Simulation summary

CsK2Na2H5 (cesium potassium sodium hydride) (C2/m) was studied in r2SCAN+D3(BJ) (remark: doubtful: it includes the strain energy of another functional's geometry), where its E_form equals -0.25 eV/atom.

the W-Ir-Rh compound W2IrRh (I4/mmm) was studied in vdW-DF-cx, where its E_form equals -0.24 eV/atom.

Ag2ZnSiS2Se2 (Fmm2) was studied in DFT-HSE06, where its E_form equals -0.52 eV/atom.

MgVRh2 (P4/mmm) was studied in DFT-r2SCAN, where its E_form equals -0.49 eV/atom.

Within optB86b-vdW, BaIn2P2 (barium indium phosphide) (P6_3/mmc) (remark: doubtful: it includes the strain energy of another functional's geometry) is found to have an E_form of -0.62 eV/atom.

Within optB88-vdW, HgHBr (P1) is found to have an E_form of -0.44 eV/atom.

Cu2HgIn2Se3S2 (Cm) was studied in DFT (LDA) (remark: doubtful: it includes the strain energy of another functional's geometry), where its E_form equals -0.42 eV/atom.

Within optB88-vdW, La3Zn2Si (lanthanum zinc silicide) (P4/mmm) (remark: doubtful: it includes the strain energy of another functional's geometry) is found to have an E_form of -0.40 eV/atom.

CuAlSiO4 (Imma) was studied in MACE-MPA-0 (machine-learned potential), where its E_form equals -2.15 eV/atom.

Within DFT (LDA), the Sc-Rh compound ScRh3 (P6_3/mmc) is found to have an E_form of -0.60 eV/atom. In experiments on ScRh3 (Pm-3m), the formation enthalpy is -206.8 kJ/mol (powder, direct synthesis calorimetry).

Sn6SSe3Te2 (Pmm2) was studied in DFT-r2SCAN, where its E_form equals -0.34 eV/atom.

chalcopyrite InGaP2 (I-42d) was studied in OFR2, where its E_form equals -0.38 eV/atom.

SrZrAsPO8 (Cm) was studied in DFT-PBEsol, where its E_form equals -2.55 eV/atom.

BaSr3S4 (barium strontium sulfide) (P4/mmm) was studied in DFT-r2SCAN, where its E_form equals -2.44 eV/atom.

Ba2FeSbO6 (Fm-3m) was studied in DFT-PBEsol (remark: not the ground state), where its E_form equals -2.13 eV/atom.

La2Pd2SiAs (P-6m2) was studied in vdW-DF3-opt2 (remark: doubtful: it includes the strain energy of another functional's geometry), where its E_form equals -1.08 eV/atom.